Simulation summary

Task: estimate the PBE result for Co in Im-3m.
Answer: volume 11.2 Å3/atom
Measurements on Co (Fm-3m) find a volume of 11.13 Å³/atom (291 K, diffraction).

Q: What does PBEsol give for SnGe2Se3 in Cm?
A: The volume is 24.0 Å3/atom.

Task: estimate the PBEsol result for wurtzite CdS in P63mc (-1.2% uniaxial strain along [0001]).
Answer: volume 24.6 Å3/atom
As measured, unstrained CdS (P63mc) has a volume of 25.12 Å³/atom (diffraction).

Task: estimate the PBE result for SrPSe3 in P21/c (-0.75% biaxial strain in the (001) plane).
Answer: volume 27.6 Å3/atom
When unstrained SrPSe3 (P21/c) is measured, the volume is 26.68 Å³/atom (diffraction).

Task: estimate the vdW-DF-cx result for MgCuO2 in P4/mmm.
Answer: volume 10.2 Å3/atom

Task: estimate the PBEsol result for NbAlN2 in P3m1 (pressurized to 12 GPa).
Answer: volume 11.2 Å3/atom

Task: estimate the PW91 result for Ag5CuSn2 in Pmm2 (+1% strain applied along the [010] axis).
Answer: volume 18.9 Å3/atom

Q: What does WC give for Li2Pt in P6/mmm?
A: The volume is 13.4 Å3/atom.
Measurements on it find a volume of 13.52 Å³/atom (diffraction).